Simulation summary

Formula, Space group, System, measured, Method, Remark, Result
Co3Ru, P-6m2, -, -, DFT-LDA, -, DOS within ~0.2 eV of E_F 1.121 states/eV per atom; average Fermi velocity 3.256 10⁵ m/s; spin polarization P close to the Fermi level -14.47 %; highest spin magnetic moment among all atomic sites 1.528 Bohr magnetons
TiPtSe4, P2/m, at 2 GPa, -, rev-vdW-DF2, doubtful, DOS within ~0.2 eV of E_F 0.282 states/eV per atom
Sn3CGe2, P3m1, -, -, DFT (PBEsol), doubtful, DOS within ~0.2 eV of E_F 0.120 states/eV per atom
ReS2Se2W, -, 2D sheet, -, PBEsol+SOC, -, DOS within ~0.2 eV of E_F 0.442 states/eV per atom
AsCrNi, "P-62m, no. 189", -1.5% strain applied along the [11-20] axis, "unstrained AsCrNi (P-62m): ordered moment = 1.25 μB (powder, for Cr, neutron diffraction)", DFT-LDA, -, "DOS within ~0.2 eV of E_F 0.938 states/eV per atom; spin polarization P close to the Fermi level -15.41 %; highest spin magnetic moment among all atomic sites 1.318 Bohr magnetons; energy difference ΔE with respect to the unstrained lattice 1.855 meV per atom; σ (uniaxial, tension positive) -3.212 GPa"
HfSe2Te2Ti, -, "2D sheet, under an in-plane biaxial strain of -1%", -, r2SCAN meta-GGA, -, DOS within ~0.2 eV of E_F 0.260 states/eV per atom
AuCuNi2Sn2, "P-3m1, no. 164", using the CuPd2AuSn2 cell parameters, -, DFT-LDA, -, DOS within ~0.2 eV of E_F 0.423 states/eV per atom
Ni2V, "I4/mmm, no. 139", -, -, DFT (PBEsol), -, DOS within ~0.2 eV of E_F 0.771 states/eV per atom; average Fermi velocity 2.320 10⁵ m/s
AlAsGaN, "P3m1, no. 156", under +4.5% shear between [0001] and [1-100], -, DFT-LDA, -, DOS within ~0.2 eV of E_F 0.151 states/eV per atom; average Fermi velocity 4.131 10⁵ m/s; energy difference ΔE with respect to the unstrained lattice 4.182 meV per atom; shear stress 1.817 GPa
CrCuFe2Ti4, "R3m, no. 160", -, -, r2SCAN meta-GGA, -, DOS within ~0.2 eV of E_F 0.777 states/eV per atom
B2 CoFe, -, at a pressure of 3 GPa, CoFe (Pm-3m) at ambient pressure: ordered moment = 2.9 μB (for Fe), DFT-LDA, -, DOS within ~0.2 eV of E_F 0.899 states/eV per atom; spin polarization P close to the Fermi level -68.52 %; highest spin magnetic moment among all atomic sites 2.516 Bohr magnetons
GeNbSiTi, "Pmmm, no. 47", at a pressure of 5 GPa, -, DFT (PBEsol), -, DOS within ~0.2 eV of E_F 0.581 states/eV per atom; average Fermi velocity 4.704 10⁵ m/s